WC predicts that 211 MAX phase Zr2AlC has a density of states within about 0.2 eV of the Fermi level of 0.340 states/eV per atom.

As measured, S (Fddd) has a volume of 25.76 Å³/atom (298 K, diffraction). SevenNet-0 (machine-learned potential) gives sulfur [P3221] (remark: doubtful: it relaxed to a cell whose proportions differ from the given one's by over 8%) a volume of 32 Å³ per atom.

DFT-PBEsol predicts that ordered GaP0.25As0.75 [Pc] (+2% isotropic strain within the (010) plane) has a longest distance from As to its first shell of neighbours of 2.495 Å and a strain normal to the (010) plane of -0.991 %.

Experimentally, AuTi3 (Pm-3m) has a = 4.147 Å (diffraction). DFT-PBEsol gives α-AuTi3 [Pm-3m] a density of 8.729 g/cm³, a mean distance to the nearest neighbour of 2.840 Å, a lattice constant a of 4.016 Å and a mean distance from the Ti site to its 12 nearest neighbours of 2.840 Å.

DFT-PBEsol gives Mn2FeCo [Pmm2] (under uniaxial strain of -2% in the [001] direction) (remark: doubtful) a density of states within about 0.2 eV of the Fermi level of 1.111 states/eV per atom, a mean Fermi velocity of 2.824 10⁵ m/s, an energy relative to the unstrained cell of 5.908 meV/atom and a uniaxial stress, positive in tension of -9.624 GPa.

PET-OMAD-S (machine-learned potential) gives NbO2 [C2/m] (-4.5% uniaxial strain along [001], other dimensions held) an energy relative to the unstrained cell of 23.78 meV/atom and a uniaxial stress, positive in tension of -13.32 GPa.

As measured, Ba2YNbO6 (Fm-3m) has a band gap of 3.8 eV (powder, diffuse reflectance). GW (G0W0@PBE) gives BYNO [Fm-3m] a calculated band gap of 4.4 eV.

DFT-PBE gives B1 gadolinium nitride (-1% isotropic strain within the (110) plane) a lowest optical phonon at the zone centre (negative if imaginary) of 119.4 cm⁻¹.

As measured, HgBr (I4/mmm) has a volume of 30.00 Å³/atom (diffraction). DFT (LDA) predicts that HgBr [Fm-3m] has a volume of 27 Å³ per atom.

DFT (LDA) predicts that In4N2PSb [Cm] has a density of states within about 0.2 eV of the Fermi level of 0.198 states/eV per atom.

Experiment gives unstrained SrC2 (I4/mmm) a volume of 19.09 Å³/atom (diffraction). DFT-PBE gives tetragonal strontium carbide [I4/mmm] (under uniaxial strain of -1.5% in the [110] direction) a volume of 19 Å³ per atom.

DFT-PBE predicts that Sr2TiSnO6 [I4/m] (under uniaxial strain of +1% in the [001] direction) (remark: doubtful) has a hole mass (harmonic mean over directions) of 1.808 m_e.

HSE06@PBE predicts that MgCd2ZnTe4 [I-4] (-1% biaxial strain in the (001) plane) has a calculated band gap of 1.8 eV.

DFT-PBEsol gives BaPbTi2O6 [P4/mmm] (same cell size and shape as BaPbHf2O6) (remark: doubtful) a hole mass (harmonic mean over directions) of 1.586 m_e.

DFT-PBEsol predicts that KLiNb2O6 [R32] has a mean electron effective mass of 0.48 electron masses.

PBEsol+D3(BJ) predicts that K2SeBr6 [Fm-3m] (-2% uniaxial strain along [110]) (remark: doubtful) has a hole mass (harmonic mean over directions) of 0.804 m_e.

DFT-PBE predicts that Co3CdN [Pm-3m] (spin polarization neglected) (remark: doubtful: it includes the strain energy of another functional's geometry) has an energy relative to the ferromagnetic start of 67.67 meV per Co atom.

DFT (LDA) predicts that HfZrN2 [P4/nmm] has a density of states within about 0.4 eV of the Fermi level of 0.306 states/eV per atom.

DFT-r2SCAN gives zinc orthotellurate [R3] a hole mass (harmonic mean over directions) of 1.907 m_e.

DFT-PBEsol gives Ti2V4TaNbSi8 [Amm2] a lattice constant a of 7.964 Å, a lattice constant b of 5.994 Å, a lattice constant c of 9.400 Å, a density of 5.907 g/cm³, a mean distance to the nearest neighbour of 2.559 Å and a shortest distance from Ta to its first shell of neighbours of 2.629 Å.

GFN1-xTB (tight binding) gives WMoS3Se [P3m1] (-2% isotropic strain within the (0001) plane) (remark: doubtful) a mean electron effective mass of 1.42 electron masses.

MACE-MPA-0 (machine-learned potential) predicts that LaRu2Ge2 [I4/mmm] (+2% isotropic strain within the (110) plane) has a volume of 20 Å³ per atom.

DFT-r2SCAN predicts that Y4HfZrO10 [Amm2] (+2.25% isotropic strain within the (100) plane) has a mean electron effective mass of 0.53 electron masses.

DFT-r2SCAN gives Y4AgHg2Cd [R-3m] (same cell size and shape as Y4AgHg2In) a density of states within about 0.2 eV of the Fermi level of 0.618 states/eV per atom.

DFT-PBEsol gives Co3Ni4Sn4 [P3m1] a net magnetic moment of 0.0 μB per atom.

DFT-PBE predicts that Cu5Co3 [P-6m2] (at 12 GPa) has a volume of 12 Å³ per atom.

As measured, WO3 (P6/mmm) at ambient pressure has a = 7.298, c = 3.899 Å (diffraction). As measured, WO3 (monoclinic, P21/c) at ambient pressure has a density of 7.2 g/cm³. DFT-PBEsol predicts that hexagonal tungsten trioxide [P6/mmm] (at 1.5 GPa) has a lattice constant a of 7.386 Å, a lattice constant c of 3.800 Å, a density of 6.433 g/cm³, a mean distance to the nearest neighbour of 1.901 Å, a shortest distance from W to its first shell of neighbours of 1.900 Å and a longest distance from W to its first shell of neighbours of 1.903 Å.

DFT-PBE predicts that Hf4CoCu [C2/m] (under uniaxial strain of -0.75% in the [010] direction) has a net magnetic moment of 0.1 μB per atom.

DFT-PBEsol predicts that Li2TaNbO6 [R-3] (+2% biaxial strain parallel to (0001), zero out-of-plane strain) has a mean distance to the nearest neighbour of 2.007 Å, a shortest distance from Li to its first shell of neighbours of 2.070 Å and a longest distance from Li to its first shell of neighbours of 2.070 Å.

PET-MAD-S 1.6 (machine-learned potential) gives GaBP2 [Ima2] a bulk modulus of 114 GPa.

CHGNet 0.3.0 (machine-learned potential) gives NbW [Cmmm] a lowest optical phonon at the zone centre (negative if imaginary) of 68.28 cm⁻¹.

r²SCAN+rVV10 predicts that SnMo3S8 [Imm2] has a density of states within about 0.4 eV of the Fermi level of 0.199 states/eV per atom.